Computed values

We ran r²SCAN on tetragonal CrB (I4_1/amd) (at 10 GPa) and found that its V/N is 8 A^3/atom. In the lab, CrB (Cmcm) at ambient pressure shows a volume of 8.50 Å³/atom (diffraction).
When rock salt YSe (Fm-3m) is calculated with LDA, the V/N is 23 A^3/atom. Measurements on it find a volume of 23.76 Å³/atom (diffraction).
When CdPbF4 (P4/mmm) (at 5 GPa) is calculated with HSE06, the V/N is 15 A^3/atom.
We ran r²SCAN on ε-TiO (-1.5% biaxial strain in the (0001) plane) and found that its V/N is 10 A^3/atom. As measured, unstrained TiO (Fm-3m) has a volume of 9.89 Å³/atom (diffraction).
When TiZr3O8 (I-42m) (-0.8% biaxial strain in the (001) plane) is calculated with PBEsol, the V/N is 11 A^3/atom.
We ran r²SCAN on Ca2CdSbBi (Cmc21) and found that its V/N is 31 A^3/atom.
When Pb11SnAg2Ni6 (Pm) is calculated with HSE12, the V/N is 22 A^3/atom.
When Nb4Ge3 (I4/mmm) is calculated with r²SCAN, the V/N is 17 A^3/atom.
We ran r²SCAN on PbSnGe3Si (Cm) (Cm order with 71% unlike pairs) and found that its V/N is 27 A^3/atom.
When Sn2Te3 (R-3m) (+1.2% biaxial strain in the (0001) plane) is calculated with rev-vdW-DF2, the V/N is 32 A^3/atom.
We ran r²SCAN on In2AsSb (Pmc21) and found that its V/N is 32 A^3/atom.
When AlCdMg6 (P4/mmm) is calculated with r²SCAN, the V/N is 21 A^3/atom.
We ran SevenNet-l3i5 (machine-learned potential) on NbAgO3 (C2/m) and found that its V/N is 15 A^3/atom. As measured, NbAgO3 (Pbcm) has a volume of 12.15 Å³/atom (292 K, diffraction).
We ran PET-OMat-S (machine-learned potential) on Cu12Mo (Im-3) and found that its V/N is 13 A^3/atom.
When ZrSeTe (C2/m) (-0.8% uniaxial strain along [010]) is calculated with r2SCAN+D3(BJ), the V/N is 28 A^3/atom.
When CdGa4Sb4S (R3m) is calculated with HSE06, the V/N is 28 A^3/atom.
We ran PBEsol on NbRh6Ga (P4/mmm) and found that its V/N is 14 A^3/atom.
When HgI2 (Cmc21) is calculated with rev-vdW-DF2, the V/N is 40 A^3/atom. In experiments on it, the volume is 40.75 Å³/atom (diffraction).
We ran r²SCAN on BeCuSe2 (I-42d) and found that its V/N is 19 A^3/atom.
When Ba2SrPbS4 (P2/m) is calculated with HSE06, the V/N is 30 A^3/atom.
We ran r2SCAN+SOC on Pd2Ga (C2/m) and found that its V/N is 15 A^3/atom. Experimentally, Pd2Ga (Pnma) has a volume of 14.43 Å³/atom (295 K, diffraction).
We ran PBEsol on CsCl-type NpAs (Pm-3m) and found that its V/N is 20 A^3/atom. Experiment gives NpAs (Fm-3m) a volume of 24.67 Å³/atom (diffraction).
We ran PET-OMat-S (machine-learned potential) on ZrTaGaC (P63mc) and found that its V/N is 16 A^3/atom.
We ran HSE06 on C54 Al2Ru (+2.4% uniaxial strain along [010]) and found that its V/N is 14 A^3/atom.